Computed values

We ran WC on Zr substituting for Ti in Ti2CN (R-3m) (25% Zr) and found that its density of states within about 0.4 eV of the Fermi level is 0.308 states/eV per atom.
When MgHfO$_{3}$ (#12) is calculated with GGA-PBE (remark: doubtful), the mean electron effective mass is 0.50 electron masses.
We ran r²SCAN on the Se$_\text{Cl}$ defect in matlockite-type SrFCl (1/8 substitution) and found that its lattice constant a is 4.140 Å, its lattice constant c is 7.066 Å, its mean distance from the doped site to its 13 nearest neighbours is 3.310 Å and its change in volume per atom is 1.825 %.
We ran GGA-PBEsol on a (11$\bar{2}$0)-oriented NiAl$_{3}$ surface (#166) (film 8.5 angstroms in thickness) and found that its work function is 4.2 eV.
We ran HSE on a neutral Bi vacancy (site 1 of 3) in a sheet of Bi3SbTe6 (20-atom cell) (remark: doubtful: the run may have ended in a false, metastable or unconverged electronic or spin state) and found that its work function is 5.4 eV.
When the Sn$_\text{In}$ defect in CuPt-ordered In$_{0.5}$Al$_{0.5}$P (1/7 substitution) is calculated with PET-OMat-S (machine-learned potential), the substitution energy is 0.6 eV.
When a free-standing 2D crystal of As$_{2}$Se$_{3}$ (#12) (2-layer-thick film) is calculated with HSE06@PBE, the electron affinity is 4.2 eV.
We ran MS2 on a neutral N vacancy (next to 3 Al and 3 Ga) in GaAl2N3 (P-3m1) (24-atom cell) and found that its calculated widest gap near the Fermi level is 1.466 eV and its calculated gap between filled and empty levels is 0.000 eV. Measurements on GaAl2N3 (alloy, P63mc) find a band gap of 4.87 eV (film, optical transmittance and reflectance).
We ran LDA on NiSnSb$_{2}$ (#160) and found that its density of states within about 0.2 eV of the Fermi level is 0.614 states/eV per atom and its mean Fermi velocity is 5.809 10⁵ m/s.
When Sn$_{2}$WCrS$_{8}$ (#25) is calculated with rev-vdW-DF2, the density of states within about 0.4 eV of the Fermi level is 0.403 states/eV per atom.
We ran GGA-PBE on Ru$_{2}$Ni$_{2}$SnGeSi$_{2}$ (#6) and found that its mean distance from Ge to its 8 nearest neighbours is 2.643 Å and its mean distance from Sn to its 8 nearest neighbours is 2.688 Å.
We ran PBE+D3(BJ) on the S$_\text{Br}$ defect in SiPBr (#46) (1/10 substitution) and found that its net spin moment of the cell is 1 μB and its largest spin moment on one atom is 0.201 μB.